* GaAl3N4 [P3m1], uniaxial strain ε = -1.6% along [0001]: PBEsol (remark: without LO-TO splitting) highest zone-center phonon frequency 816 cm-1
* Zn2SeTe [Pmn21]: SevenNet-0 (machine-learned potential) formation energy -0.59 eV/atom
* GeSi7 [Pm]: PBE formation energy 0.01 eV/atom
* W2MoSi6 [C222], +1.5% (001) biaxial strain, out-of-plane dimension fixed: MACE-MPA-0 (machine-learned potential) energy relative to the unstrained cell 12.13 meV/atom, mean in-plane stress, positive in tension 9.147 GPa
* Y2SrTiO6 [R32], at 8 GPa: PBEsol theoretical band gap 2.28 eV
* GeSiO4 [C2221]: PBEsol mean electron effective mass 0.52 m_e
* Al2AsN [Cm]: PBE0@PBE theoretical smallest direct gap 3.187 eV
* Au2Ga3AlP6 [Cm]: PET-OMat-S (machine-learned potential) (remark: without LO-TO splitting) highest zone-center phonon frequency 432 cm-1
* SrPbTi2O6 [I-42m], external pressure of 8 GPa: PBEsol lattice constant a 5.441 Å, lattice constant c 7.762 Å, density 7.032 g/cm³, mean distance to the nearest neighbour 2.067 Å, shortest distance from O to its first shell of neighbours 1.935 Å, longest distance from O to its first shell of neighbours 1.941 Å
* hexagonal Ge2Sb2Te5 [P-3m1], +2% uniaxial strain along [11-20], other dimensions held: HSE06@PBE theoretical band gap 0.52 eV; vs lab value: unstrained Ge2Sb2Te5 (hexagonal, P-3m1): optical gap = 0.5 eV
* In4NAs3 [Pmm2], biaxially strained by +2% in the (010) plane: LDA (remark: doubtful) energy relative to the unstrained cell 7.177 meV/atom
* Ru3Pd2Ge2Si3 [Cmmm]: r2SCAN+D3(BJ) volume 13.3 Å³/atom
* Ag2PbSnTe4 [I-4], biaxially strained by +1.6% in the (001) plane: PET-OMAD-S (machine-learned potential) volume 36.0 Å³/atom
* AuB3As3 [Pm], on the lattice of AuB3P3: PBE theoretical band gap 0.00 eV
* LiAgH2O2 [Pma2], at 6 GPa: PBE hole mass (harmonic mean over directions) 1.418 m_e
* TiMoCN [P3m1]: TPSS density of states within about 0.2 eV of the Fermi level 0.874 states/eV per atom, mean Fermi velocity 2.585 10⁵ m/s
* Mn3FeNi12 [P4/mmm]: SevenNet-l3i5 (machine-learned potential) elastic constant C44 101.5 GPa
* InGaAs2 [P3m1]: PET-OMat-S (machine-learned potential) lowest optical phonon at the zone centre (negative if imaginary) 43.17 cm⁻¹
* CoTiO2Br2, two-dimensional (2D) nanosheet, εyy = +2%, other strain components zero, y in-plane and ⊥ shortest lattice vector: PBEsol density of states within about 0.2 eV of the Fermi level 0.454 states/eV per atom, spin polarisation near the Fermi level -75.98 %, largest spin moment on one atom 2.391 μB, energy relative to the unstrained cell 3.244 meV/atom, uniaxial stress, positive in tension 2.528 N/m
* ScCd2 [P6/mmm], external pressure of 3 GPa: r2SCAN (remark: without LO-TO splitting) highest zone-center phonon frequency 177 cm-1
* AlN: r2SCAN+D4 volume 10.3 Å³/atom; vs lab value: volume = 10.43 Å³/atom (diffraction)
* Mg6AuSb [Amm2]: PET-OMat-S (machine-learned potential) bulk modulus 41 GPa
* La2ScAlO6 [I4/m], in the Lu2ScAlO6 lattice: PBE mean electron effective mass 0.61 m_e
* Ti2Ni2AlSb [R3m]: PBEsol formation energy -0.60 eV/atom
* La2AlTaO7 [Cmmm]: PBE (remark: doubtful: it includes the strain energy of another functional's geometry) formation energy -2.75 eV/atom
* rock-salt NdSe [Fm-3m]: r2SCAN volume 27.2 Å³/atom; vs lab value: volume = 25.40 Å³/atom (diffraction)
* cubic YH3, biaxially strained by -2.4% in the (001) plane: AM05 volume 8.3 Å³/atom; vs lab value: unstrained YH3 (P-3c1): volume = 9.57 Å³/atom (diffraction)
* Hf2ZrNbO8 [P-4m2], +1% (110) biaxial strain, out-of-plane dimension fixed: rev-vdW-DF2 (remark: doubtful) density of states within about 0.4 eV of the Fermi level 0.259 states/eV per atom
* SnCN2H5Br3 [Amm2]: PBEsol formation energy -0.55 eV/atom
* In2GaAlS6 [R3], R3-type order, 100% pairs of dissimilar atoms: PET-OMat-S (machine-learned potential) energy relative to the R3 order with 75% unlike pairs 1.210 meV/atom
* HfZrSe4, two-dimensional (2D) nanosheet: HSEsol electron affinity 5.02 eV
* HfNbCN [P4/mmm]: MACE-MPA-0 (machine-learned potential) (remark: without LO-TO splitting) highest zone-center phonon frequency 494 cm-1